Simulation summary

We ran rVV10 on BrCl2Sb in P1 and found that its density is 3.483 g/cm³, its mean distance to the nearest neighbour is 2.519 Å, its lattice constant a is 4.145 Å, its lattice constant b is 5.749 Å, its lattice constant c is 6.435 Å and its mean distance from the Sb site to its 3 nearest neighbours is 2.529 Å.
When AlAsC2Hf4 in P-6m2 is calculated with DFT-r2SCAN, the density is 10.76 g/cm³, the mean distance to the nearest neighbour is 2.436 Å, the lattice constant a is 3.344 Å, the lattice constant c is 13.38 Å and the mean distance from the Al site to its 12 nearest neighbours is 3.172 Å.
We ran DFT-HSE06 on Cl6PbTl2 in P-3m1 and found that its density is 4.650 g/cm³, its mean distance to the nearest neighbour is 2.694 Å, its lattice constant a is 7.279 Å, its lattice constant c is 6.450 Å and its mean distance from the Tl site to its 12 nearest neighbours is 3.731 Å.
We ran DFT-HSE06 on Al5AsBi2Se3 in Pmm2 and found that its density is 4.624 g/cm³, its mean distance to the nearest neighbour is 2.457 Å, its lattice constant a is 4.137 Å, its lattice constant b is 12.51 Å, its lattice constant c is 6.003 Å and its mean distance from As to its 4 nearest neighbours is 2.485 Å.
When CuZnIn2 in P63/mmc is calculated with DFT-r2SCAN, the density is 7.529 g/cm³, the mean distance to the nearest neighbour is 2.697 Å, the lattice constant a is 4.282 Å, the lattice constant c is 9.963 Å and the mean distance from the Cu site to its 11 nearest neighbours is 2.891 Å.
When ordered Ti0.5Zr0.5Se2 in P-3m1 is calculated with r²SCAN+D3(BJ), the density is 5.319 g/cm³, the mean distance to the nearest neighbour is 2.622 Å, the lattice constant a is 3.672 Å, the lattice constant c is 12.16 Å and the mean distance from the Zr site to its 6 nearest neighbours is 2.667 Å.
When Mg5PbSe6 in C2/m is calculated with DFT-r2SCAN, the density is 5.018 g/cm³, the mean distance to the nearest neighbour is 2.712 Å, the lattice constant a is 6.877 Å, the lattice constant b is 11.93 Å, the lattice constant c is 6.869 Å and the β of the conventional cell is 109.5 °.
We ran DFT-r2SCAN on SbTiZn in P4/nmm and found that its density is 6.737 g/cm³, its mean distance to the nearest neighbour is 2.734 Å, its lattice constant a is 3.810 Å, its lattice constant c is 7.982 Å and its mean distance from the Zn site to its 8 nearest neighbours is 2.815 Å.
When KHg2BSe2S2 in Pmn21 is calculated with DFT-PBEsol, the density is 5.994 g/cm³, the mean distance to the nearest neighbour is 2.258 Å, the lattice constant a is 9.399 Å, the lattice constant b is 6.228 Å, the lattice constant c is 6.372 Å and the mean distance from the K site to its 4 nearest neighbours is 3.093 Å.
When As2BeMg3O in P4/mmm is calculated with DFT-HSE06, the density is 3.146 g/cm³, the mean distance to the nearest neighbour is 2.072 Å, the lattice constant a is 3.788 Å, the lattice constant c is 9.113 Å and the mean distance from the As site to its first shell of neighbours is 2.031 Å.
When Li3Nb2BiO9 in P-3m1 is calculated with DFT-HSE06, the density is 4.933 g/cm³, the mean distance to the nearest neighbour is 2.022 Å, the lattice constant a is 5.537 Å, the lattice constant c is 7.096 Å and the mean distance from the Li site to its 12 nearest neighbours is 2.749 Å.
We ran DFT-HSE06 on Lu2C3N6 in R-3c and found that its density is 4.598 g/cm³, its mean distance to the nearest neighbour is 1.413 Å, its lattice constant a is 6.327 Å, its lattice constant c is 29.38 Å and its mean distance from the Lu site to its 6 nearest neighbours is 2.315 Å. Experimentally, it has a = 6.267, c = 29.367 Å (293 K, diffraction).
We ran DFT-r2SCAN on In3GaB2As6 in P3m1 and found that its density is 5.452 g/cm³, its mean distance to the nearest neighbour is 2.351 Å, its lattice constant a is 3.963 Å, its lattice constant c is 19.83 Å and its mean distance from the B site to its 4 nearest neighbours is 2.294 Å.
When AlIn4NSb4 in R3m is calculated with DFT-r2SCAN, the density is 5.481 g/cm³, the mean distance to the nearest neighbour is 2.592 Å, the lattice constant a is 4.374 Å, the lattice constant c is 54.16 Å and the mean distance from the N site to its 4 nearest neighbours is 2.458 Å.
When NTi in P-62m is calculated with DFT-r2SCAN, the density is 4.910 g/cm³, the mean distance to the nearest neighbour is 2.032 Å, the lattice constant a is 5.093 Å, the lattice constant c is 2.795 Å and the mean distance from the N site to its 5 nearest neighbours is 2.081 Å. In the lab, NTi (face-centred cubic, Fm-3m) shows a density of 5.4 g/cm³ (298 K).
When InPt2Sc in P63/mmc is calculated with DFT-r2SCAN, the density is 12.22 g/cm³, the mean distance to the nearest neighbour is 2.759 Å, the lattice constant a is 4.480 Å, the lattice constant c is 8.598 Å and the mean distance from the In site to its 6 nearest neighbours is 2.704 Å.
When CuMg6Zn in I4/mmm is calculated with DFT-r2SCAN, the density is 2.947 g/cm³, the mean distance to the nearest neighbour is 2.859 Å, the lattice constant a is 4.505 Å, the lattice constant c is 15.26 Å and the mean distance from the Cu site to its 8 nearest neighbours is 2.761 Å.
When TiMoS3Se in Cm is calculated with r²SCAN+rVV10, the density is 4.623 g/cm³, the mean distance to the nearest neighbour is 2.418 Å, the lattice constant a is 13.24 Å, the lattice constant b is 3.319 Å, the lattice constant c is 5.774 Å and the β of the conventional cell is 115.4 °.
We ran DFT-r2SCAN on AgPdSi2Sr in I-4m2 and found that its density is 6.189 g/cm³, its mean distance to the nearest neighbour is 2.638 Å, its lattice constant a is 4.370 Å, its lattice constant c is 10.06 Å and its mean distance from the Pd site to its 4 nearest neighbours is 2.555 Å.
We ran DFT-r2SCAN on Ag3Al2InY6 in Immm and found that its density is 5.784 g/cm³, its mean distance to the nearest neighbour is 3.142 Å, its lattice constant a is 5.182 Å, its lattice constant b is 7.320 Å, its lattice constant c is 15.53 Å and its mean distance from the Ag site to its 8 nearest neighbours is 3.171 Å.
When Au2S4SiZn in Pmn21 is calculated with DFT-r2SCAN, the density is 6.045 g/cm³, the mean distance to the nearest neighbour is 2.218 Å, the lattice constant a is 7.429 Å, the lattice constant b is 7.087 Å, the lattice constant c is 6.424 Å and the mean distance from the Au site to its 4 nearest neighbours is 2.608 Å.
We ran DFT-r2SCAN on BiO4Rb2Sb in C2 and found that its density is 5.550 g/cm³, its mean distance to the nearest neighbour is 2.226 Å, its lattice constant a is 8.073 Å, its lattice constant b is 8.710 Å, its lattice constant c is 5.793 Å and its β of the conventional cell is 123.8 °.
We ran DFT-HSE06 on RbLi2OCl in P4/mmm and found that its density is 2.493 g/cm³, its mean distance to the nearest neighbour is 2.417 Å, its lattice constant a is 4.163 Å, its lattice constant c is 5.796 Å and its mean distance from the Li site to its 2 nearest neighbours is 2.081 Å.
When Zn2BiSbO6 in R-3 is calculated with DFT-HSE06, the density is 7.070 g/cm³, the mean distance to the nearest neighbour is 2.020 Å, the lattice constant a is 5.320 Å, the lattice constant c is 16.03 Å and the mean distance from the Zn site to its 6 nearest neighbours is 2.183 Å.